Mg4RhCu3 [P4/mmm] by MS0 (remark: doubtful: it includes the strain energy of another functional's geometry) → E_f -0.21 eV per atom
IrRh5Ni3 [P31m] by PET-OMat-S (machine-learned potential) → V/N 13.2 Å³ per atom
FeSb2 [I4/mcm], fixed FeBi2 cell by PBEsol+SOC → magnetic moment 0.80 μB/atom
Mg3Cd4S5Se2 [R3m] by PBEsol → min. optical phonon freq. at Γ (imag. as negative) 23.27 cm^-1
Zn2GeTe4 [I-42m] by SCAN0 → computed Eg 2.09 eV
Ca4Mg4SeSTe6 [Pm] by PBEsol (remark: doubtful: the cell and its end members may not have kept one structure) → enthalpy of mixing ΔH_mix from the Pm end members Mg8SeSTe6 and Ca8SeSTe6 28.86 meV/atom
FeMn2CoAl2 [I4/mmm] by HSE06 → DOS within ~0.4 eV of EF 0.337 states/eV per atom, degree of spin polarisation around EF -32.25 %, maximum atom-resolved spin moment 3.962 μ_B, enthalpy of mixing ΔH_mix from the P4/mmm end members FeCo3Al2 and FeMn3Al2 75.13 meV/atom
ZrSSe [P3m1] by HSE12s → computed smallest direct gap 2.124 eV
SrLaAu2P2 [P-3m1], uniaxially strained by -2.4% along [11-20] by HSE06 → V/N 22.5 Å³ per atom
TaRuPtPd [Pmmm] by HSE06 → V/N 14.8 Å³ per atom
WPtAl [P4/nmm] by PBEsol (remark: doubtful) → Drude ħω_p (c-axis component) 3.476 eV
PdCd [Pm-3m] by r2SCAN (remark: without LO-TO splitting) → highest phonon wavenumber at q = 0 (without LO–TO splitting) 162 cm^-1
SrNiGe3 [I4mm] by r2SCAN → out-of-plane (c-axis) ρλ product 20.32 10⁻¹⁶ Ω m²
TiVN [P4/mmm], on the lattice of TiTaN by HISS → computed Eg 0.00 eV
SnHgS2 [R-3m] by r2SCAN (remark: without LO-TO splitting) → highest phonon wavenumber at q = 0 (without LO–TO splitting) 346 cm^-1
CaZnHgF6 [Imm2] by TM → E_f -2.60 eV per atom
MgZnSSe [R3m] by LDA → V/N 22.3 Å³ per atom
Rb2YScSe4 [P2/m], uniaxially strained by +2.4% along [001] by mTASK → computed Eg 3.01 eV
Fr2BaSrF6 [Fm-3m], (111)-plane biaxial strain: +2% by HSE06+BSE → lowest direct exciton binding energy 1.007 eV, E_opt (first bright exciton) 6.390 eV, refractive index at λ = 589 nm from the Bethe–Salpeter equation 1.560
Y2Pt2Au [Immm] by r2SCAN+rVV10 → V/N 21.0 Å³ per atom
inverse perovskite Ti3InN, uniaxially strained by +3% along [001] by SCAN → computed Eg 0.00 eV
Au2GeSSe2 [Imm2] by r2SCAN (remark: without LO-TO splitting) → highest phonon wavenumber at q = 0 (without LO–TO splitting) 270 cm^-1
Ta3W2Mo [P2/m] by PBEsol → DOS within ~0.2 eV of EF 0.700 states/eV per atom, Voigt–Reuss–Hill shear modulus 89.68 GPa, VRH-averaged elastic modulus E 240.8 GPa, Hill-averaged Poisson ratio 0.343, aggregate compressional wave velocity VP 4.706 km/s, polycrystalline shear wave velocity 2.303 km/s
RbSnInCl6 [P312] by PBEsol → computed Eg 2.63 eV
Co2Fe3 [C2/m], -2.4% biaxial strain in the (001) plane by MEAM (force field) (remark: without LO-TO splitting) → highest phonon wavenumber at q = 0 (without LO–TO splitting) 331 cm^-1
A15 V3Ir [Pm-3n], +3.6% biaxial strain in the (111) plane by PBEsol → V/N 13.7 Å³ per atom; vs measured: unstrained V3Ir (Pm-3n): volume 13.70 Å³/atom (diffraction)
RhAl [R-3m] by PBEsol → C33 373.7 GPa, C44 107.6 GPa, Hill-averaged Poisson ratio 0.276, aggregate compressional wave velocity VP 6.652 km/s, polycrystalline shear wave velocity 3.700 km/s, Debye temperature (elastic) 520.0 K
A15 Mo3Al [Pm-3n] by PBEsol → dimensionless electron–phonon coupling λel-ph 0.291, electron MFP at 300 K 7.971 nm
β-Si3N4 [P63/m] by PBE0 → computed Eg 6.56 eV; vs measured: Si3N4 (amorphous): band gap 5.0 eV (298 K)
NaCsTa2S4 [P-3m1] by PBEsol → bulk modulus 82 GPa
Ti2TaCu6 [P6/mmm] by r2SCAN → E_f -0.07 eV per atom
PbCd5Te3S3 [P1] by LDA (remark: doubtful: it includes the strain energy of another functional's geometry) → E_f -0.45 eV per atom